Crystal, Symmetry, System, Functional, Result, experiment
fcc Cu, -, -, ADP (force field), average volume per atom 12 A^3/atom, volume 11.81 Å³/atom (diffraction)
Ta3Ag, Pm-3m, -, WC, calculated band gap 0.0 eV, -
wurtzite AlN, P63mc, -1.2% biaxial strain in the (0001) plane, HSE, calculated lowest direct band-gap energy E_dir 5.747 eV, "unstrained AlN (wurtzite, P63mc): band gap 6.2 eV (298 K)"
fluorite-type AuGa2, -, -, GGA-PBEsol, average volume per atom 19 A^3/atom, volume 18.57 Å³/atom (diffraction)